Simulation summary

DFT (PBE) run on WGe2Ru (Fm-3m) finished: cell volume per atom = 14.8 Å³ per atom
DFT (PBEsol) run on Ru2P (Fm-3m) finished: cell volume per atom = 13.8 Å³ per atom [expt.: Ru2P (Pnma): volume = 13.09 Å³/atom (diffraction)]
GFN1-xTB (tight binding) run on ordered Ga0.5Al0.5P (P-4m2), (001) plane strained biaxially by -1% finished: cell volume per atom = 21.7 Å³ per atom
PET-OMat-S (machine-learned potential) run on Ta-W-Co compound TaWCo6 (P-6m2) finished: cell volume per atom = 11.8 Å³ per atom